Simulation summary

SrCuAgGeS3Se [P1, #1], at 8 GPa
functional: HISS
remark: doubtful: this method may have relaxed the cell to another structure than the given one
volume per atom: 19.6 Å^3/atom

Pd3Au [I4/mmm]
functional: HISS
remark: doubtful: it relaxed to a cell whose proportions differ from the given one's by over 8%
volume per atom: 15.6 Å^3/atom

BSi2As [I-42d, #122], (001) in-plane biaxial strain of -1.5%
functional: PBEsol
volume per atom: 15.8 Å^3/atom

Ba4Se3Te [Pmmm, #47]
functional: LDA
volume per atom: 35.8 Å^3/atom

KInSTe [Cc]
functional: MACE-MPA-0 (machine-learned potential)
volume per atom: 36.0 Å^3/atom

BaPbI [R-3m, #166], +2% [11-20] uniaxial strain
functional: rVV10
volume per atom: 44.2 Å^3/atom

Hf2Ru [P4/mmm]
functional: PBEsol
volume per atom: 18.1 Å^3/atom

RbAuH2 [R-3m, #166]
functional: PBEsol+D3
remark: doubtful: it relaxed to a cell whose proportions differ from the given one's by over 8%
volume per atom: 23.0 Å^3/atom

P [P2/m], +1% uniaxial strain along [010]
functional: r²SCAN+D3(BJ)
volume per atom: 20.0 Å^3/atom
experimental value: unstrained P (Cmce): volume = 19.03 Å³/atom (293 K, diffraction)

K2HfTeO6 [Fm-3m, #225], -2.4% [001] uniaxial strain
functional: PBEsol
volume per atom: 12.6 Å^3/atom

ZrCoZn [Cmcm, #63], -0.8% [001] uniaxial strain
functional: MACE-MPA-0 (machine-learned potential)
volume per atom: 15.4 Å^3/atom

Pd6Au2Mg3Cd [I4mm]
functional: HSE06
volume per atom: 16.2 Å^3/atom

MgMnO2 [P4/mmm, #123]
functional: PBEsol
remark: not the ground state
volume per atom: 9.9 Å^3/atom

La2YC3O9F3 [Amm2, #38]
functional: r2SCAN
volume per atom: 11.9 Å^3/atom

Ga2Se2Te [I41md], -1% uniaxial strain along [001]
functional: PET-OMAD-S (machine-learned potential)
volume per atom: 28.0 Å^3/atom
experimental value: unstrained Ga2Se2Te (I41md): volume = 28.26 Å³/atom (diffraction)

Li8PoTe3 [Pm-3m, #221]
functional: HSE06
volume per atom: 23.2 Å^3/atom